Hf₂TiNb₂N₅ (space group I4mm, tetragonal) by PET-OMAD-S (machine-learned potential) => shear modulus (VRH average) 148.8 GPa, polycrystalline Young's modulus (Hill) 378.0 GPa, elastic stiffness constant C11 484.8 GPa, elastic stiffness constant C12 248.7 GPa, elastic stiffness constant C13 119.2 GPa, elastic stiffness constant C33 531.1 GPa
2H-YCuO₂, at 12 GPa by GGA-PBE => volume change -8.481 %
CaSc2ZrO6 (space group P4/mmm) by GGA-PBEsol => theoretical density 4.309 g cm⁻³, mean NN distance 2.117 Å, cell length a 3.884 Å, lattice constant c 8.104 Å, mean Ca-site bond distance (CN = 4) 2.746 Å
KFeS₂O₈ (space group C2/m, monoclinic) by PBE+U => cell length a 8.358 Å, unit cell dimension b 5.217 Å, lattice constant c 8.047 Å, ∠(a, c) of the conventional cell 94.10 °; vs experimental value: a = 8.152, b = 5.151, c = 7.875 Å (powder X-ray diffraction, on the paper's own axes)
Zn₂PBr (space group R3m, rhombohedral), +2% biaxial strain in the (0001) plane, other dimensions held by PET-MAD-S 1.6+D3(BJ) (machine-learned potential) => frequency of the lowest Γ-point optical mode (negative values denote imaginary frequencies) 57.24 1/cm
molybdenum trioxide (space group Cmcm, orthorhombic) by r²SCAN+rVV10 => theoretical minimum direct band gap 1.187 eV; vs experimental value: MoO3 (orthorhombic alpha-MoO3, Pnma): smallest direct gap = 3.2 eV (nanostructure, diffuse reflectance spectroscopy)
LiNiO₆Br (space group P312, trigonal) by revPBE => electron effective mass 1.74 m_0
LaIn₃ (space group Pm3̄m, cubic) by MACE-MPA-0 (machine-learned potential) => shear modulus (VRH average) 30.70 GPa, polycrystalline Young's modulus (Hill) 75.96 GPa, elastic stiffness constant C11 80.01 GPa, elastic stiffness constant C12 32.20 GPa, elastic stiffness constant C44 36.30 GPa, isotropic Poisson ratio (VRH) 0.237
Al4Te2SeS (space group P3m1), -3% biaxial strain in the (0001) plane by CHGNet 0.3.0+D3(BJ) (machine-learned potential) => total energy per atom referenced to zero strain 8.933 meV/atom, average in-plane stress (σ_xx + σ_yy)/2 (tensile > 0) -1.950 GPa
Hg₂ZnTe₃ (space group C2, monoclinic), -0.5% uniaxial strain along [100] by HSE => theoretical minimum direct band gap 1.482 eV
CrWN₂ (space group R3̄m, rhombohedral) by GGA-PBEsol (remark: not the ground state) => near-Fermi-level density of states (DOS, window half-width ≈ 0.2 eV) 0.543 states/eV per atom, Fermi-surface average of v_F 4.415 10⁵ m/s, spin polarisation in the vicinity of the Fermi level 31.74 %, largest local spin magnetic moment μ_spin 2.561 μ_B
YSc₂AlN₄ (space group Cm, monoclinic), +1.5% biaxial strain in the (100) plane, other dimensions held by GGA-PBEsol => directionally averaged hole effective mass (harmonic mean) 0.444 m_0, total energy per atom referenced to zero strain 7.028 meV/atom, average in-plane stress (σ_xx + σ_yy)/2 (tensile > 0) 6.613 GPa
W₂MoO₉ (space group Cmmm, orthorhombic), -4.5% biaxial strain in the (010) plane by r²SCAN (remark: doubtful) => directionally averaged hole effective mass (harmonic mean) 1.819 m_0
Bi2O2Se (space group I4/mmm) by PET-MAD-S 1.6 (machine-learned potential) => shear modulus (VRH average) 29.01 GPa, polycrystalline Young's modulus (Hill) 77.86 GPa, elastic stiffness constant C11 160.9 GPa, elastic stiffness constant C12 70.57 GPa, elastic stiffness constant C13 43.44 GPa, elastic stiffness constant C33 118.5 GPa; vs experimental value: Young's modulus = 59.9 GPa
cubic Heusler Ni₂MnGa by GGA-PBEsol => ΔE_f -0.29 eV per atom; vs experimental value: formation enthalpy = -119.2 kJ/mol (298 K, direct reaction calorimetry)
TiVO₄ (space group Cmmm, orthorhombic) by GGA-PBEsol => average volume per atom 10.0 Å³ per atom
HfNb₂TiO₈ (space group Cmm2, orthorhombic) by PW91 (remark: doubtful) => near-Fermi-level density of states (DOS, window half-width ≈ 0.4 eV) 0.490 states/eV per atom, spin polarisation in the vicinity of the Fermi level 33.81 %
TaW₆ (space group Fmmm, orthorhombic) by GGA-PBEsol => theoretical band gap 0.00 eV
ScSb₃SeTe₅ (space group Cm, monoclinic) by PBE+D3(BJ) => directionally averaged hole effective mass (harmonic mean) 0.303 m_0
ReTaAs₃ (space group Cm, monoclinic) by SevenNet-l3i5 (machine-learned potential) => incompressibility 114 GPa
CaPbPt₃O₈ (space group R3m, rhombohedral) by GGA-PBE => theoretical density 8.575 g cm⁻³, mean NN distance 2.099 Å, cell length a 6.351 Å, lattice constant c 15.97 Å, mean Pb-site bond distance (CN = 6) 2.497 Å
Li₃CrNi₄O₈ (space group C2/m, monoclinic) by PBE+U => cell length a 10.15 Å, unit cell dimension b 5.895 Å, lattice constant c 5.900 Å, ∠(a, c) of the conventional cell 125.4 °
ScC₂ (space group P6/mmm, hexagonal) by r²SCAN (remark: doubtful: it includes the strain energy of another functional's geometry) => ΔE_f 0.36 eV per atom
TiV₂NbO₈ (space group Cmmm, orthorhombic), -0.5% biaxial strain in the (001) plane by GGA-PBEsol => average volume per atom 10.3 Å³ per atom
Ga₃AlO₆ (space group R3, rhombohedral), +1.5% uniaxial strain along [0001], other dimensions held by revPBE => theoretical band gap 3.17 eV; vs experimental value: Al0.5Ga1.5O3 (alloy, monoclinic beta, C2/m): band gap = 5.15 eV (film, XPS energy loss onset)
KSnAs (space group P6₃mc, hexagonal) by r²SCAN => incompressibility 29 GPa
Hf₂ZrTiO₈ (space group C222, orthorhombic), +2.4% biaxial strain in the (001) plane by PET-OMAD-S (machine-learned potential) => average volume per atom 13.5 Å³ per atom
HfGeSi₂O₈ (space group I4̄m2, tetragonal) by GGA-PBE => theoretical minimum direct band gap 1.637 eV
Zr₂N₂S (space group P3̄m1, trigonal), +2.4% biaxial strain in the (11-20) plane by GGA-PBEsol => cell length a 3.642 Å, lattice constant c 6.523 Å, theoretical density 5.494 g cm⁻³, mean NN distance 2.262 Å, shortest N nearest-neighbour distance 2.121 Å, largest N–ligand distance in the first coordination shell 2.196 Å; vs experimental value: unstrained Zr2N2S (P-3m1): a = 3.605, c = 6.421 Å (powder, diffraction)
HfNbN₂ (space group P6̄m2, hexagonal), +0.5% biaxial strain in the (0001) plane by GGA-PBE => theoretical band gap 0.00 eV
Cu₂Cd₃P₁₀ (space group R3m, rhombohedral), -0.5% uniaxial strain along [1-100] by WC => theoretical minimum direct band gap 1.010 eV
ScTaIn₂ (space group Cmmm, orthorhombic) by GGA-PBEsol => theoretical density 9.487 g cm⁻³, mean NN distance 3.012 Å, cell length a 4.250 Å, unit cell dimension b 4.268 Å, lattice constant c 8.791 Å, mean In-site bond distance (CN = 9) 3.025 Å